Computed values

DFT (r2SCAN) gives W8Cr in I4/mmm a near-Fermi-level density of states (DOS, window half-width ≈ 0.4 eV) of 0.495 states/eV per atom.
M11-L gives a substitutional Zr impurity at the Hf site (Zr_{Hf}) (site 1 of 2) in CaHf3N4 in P6_3/mmc (16.7% Zr) a near-Fermi-level density of states (DOS, window half-width ≈ 0.4 eV) of 0.255 states/eV per atom.
DFT (LDA) predicts that a neutral La vacancy defect (Vac_{La}) (14-fold site) in La6CoTe2 in P31m (27-atom cell) has a near-Fermi-level density of states (DOS, window half-width ≈ 0.4 eV) of 1.052 states/eV per atom.
rev-vdW-DF2 gives Au substituting for Ir in IrAg2CuAl4 in P3m1 (1 in 4) a near-Fermi-level density of states (DOS, window half-width ≈ 0.4 eV) of 0.218 states/eV per atom.
DFT (r2SCAN) gives CaMgGa2 in P4/mmm a near-Fermi-level density of states (DOS, window half-width ≈ 0.4 eV) of 0.298 states/eV per atom.
DFT (r2SCAN) gives Pb substituting for In in Y6PtIn2 in P-62m (1 in 6) a near-Fermi-level density of states (DOS, window half-width ≈ 0.4 eV) of 1.212 states/eV per atom.
DFT (r2SCAN) predicts that Ca2YAu3 in Cmmm has a near-Fermi-level density of states (DOS, window half-width ≈ 0.4 eV) of 0.574 states/eV per atom.
DFT (PBEsol) gives a neutral H interstitial in LaRuIrP2 in P4/nmm (30-atom cell) a near-Fermi-level density of states (DOS, window half-width ≈ 0.4 eV) of 0.372 states/eV per atom.
DFT (PBEsol) gives a substitutional Ga impurity at the In site (Ga_{In}) (site 2 of 2) in ZrPt12In3 in P4/mmm (1 in 6) a near-Fermi-level density of states (DOS, window half-width ≈ 0.4 eV) of 0.567 states/eV per atom.
HISS predicts that YSnSe2O in P4/nmm has a near-Fermi-level density of states (DOS, window half-width ≈ 0.4 eV) of 0.109 states/eV per atom.
r2SCAN+rVV10 predicts that a neutral vanadium vacancy defect (Va_{V}) (site 4 of 5) in V11Fe in C2/m (24-atom cell) has a near-Fermi-level density of states (DOS, window half-width ≈ 0.4 eV) of 1.326 states/eV per atom.
HSE06+D3(BJ) predicts that CdI2-type TiTe2 has a near-Fermi-level density of states (DOS, window half-width ≈ 0.4 eV) of 0.294 states/eV per atom.
DFT (PBEsol) predicts that Mg2Ni4C in I4_1/amd has a near-Fermi-level density of states (DOS, window half-width ≈ 0.4 eV) of 0.526 states/eV per atom.
r2SCAN+SOC gives BaRhPd2Ga4 in R-3m a near-Fermi-level density of states (DOS, window half-width ≈ 0.4 eV) of 0.407 states/eV per atom.
DFT (PBEsol) gives a neutral Ta vacancy defect (Vac_{Ta}) in Hf2TaGe2 in P4/mbm (30-atom cell) a near-Fermi-level density of states (DOS, window half-width ≈ 0.4 eV) of 0.476 states/eV per atom.
DFT (PBEsol) predicts that a neutral O vacancy defect (Vac_{O}) (next to 1 Ta) in NaBa3Ta2O9 in P-3m1 (45-atom cell) has a near-Fermi-level density of states (DOS, window half-width ≈ 0.4 eV) of 0.534 states/eV per atom.
hybrid DFT (HSE06) gives D019 Fe3Ge a near-Fermi-level density of states (DOS, window half-width ≈ 0.4 eV) of 0.352 states/eV per atom, a spin polarisation in the vicinity of the Fermi level of -26.61 % and a largest atomic spin magnetic moment of 2.854 Bohr magnetons. In experiments on Fe3Ge (P63/mmc), the ordered moment is 2 μB (hexagonal kagome, Mn3Sn type, for Fe).
TM predicts that Y substituting for Hf in HfVMn4 in F-43m (1 in 4) (remark: doubtful) has a near-Fermi-level density of states (DOS, window half-width ≈ 0.4 eV) of 1.250 states/eV per atom, a spin polarisation in the vicinity of the Fermi level of 16.07 %, a net magnetic moment of the simulation cell (spin only) of 11.71 Bohr magnetons and a largest atomic spin magnetic moment of 1.038 Bohr magnetons.
DFT (PBEsol) predicts that MoTaAs3 in C2/m has a near-Fermi-level density of states (DOS, window half-width ≈ 0.4 eV) of 0.447 states/eV per atom.
hybrid DFT (HSE06) gives TiNb7 in I4/mmm a near-Fermi-level density of states (DOS, window half-width ≈ 0.4 eV) of 1.240 states/eV per atom.
rev-vdW-DF2 predicts that HfTe3 in P21/m has a near-Fermi-level density of states (DOS, window half-width ≈ 0.4 eV) of 0.351 states/eV per atom.
DFT (LDA) gives CuAl2-type Cr2B a near-Fermi-level density of states (DOS, window half-width ≈ 0.4 eV) of 0.841 states/eV per atom.
DFT (LDA) gives Ir substituting for Cu in CaCuO2 in P4/mmm (1 in 8) a near-Fermi-level density of states (DOS, window half-width ≈ 0.4 eV) of 0.285 states/eV per atom, a spin polarisation in the vicinity of the Fermi level of -17.28 %, a net magnetic moment of the simulation cell (spin only) of 1.958 Bohr magnetons and a largest atomic spin magnetic moment of 0.985 Bohr magnetons.
HSEsol predicts that neutral antisite Ag on the Cu sublattice (Ag_{Cu}) (next to 2 Ag, 4 Cu, 2 Ni and 4 Sn) in NiAg5Cu6Sn4 in Pm (32-atom cell) has a near-Fermi-level density of states (DOS, window half-width ≈ 0.4 eV) of 0.240 states/eV per atom.